compound  symmetry  experiment  functional  result
B2 NiGa  Pm-3m  a = 2.88 Å (CsCl type)  revPBE+D3  lattice constant a 2.868 Å
alpha-Mn2O3  Pbca  a = 9.408, b = 9.449, c = 9.374 Å (2 K, neutron powder diffraction, on the paper's own axes)  r2SCANh  lattice constant a 9.387 Å; lattice parameter b 9.444 Å; unit-cell parameter c 9.358 Å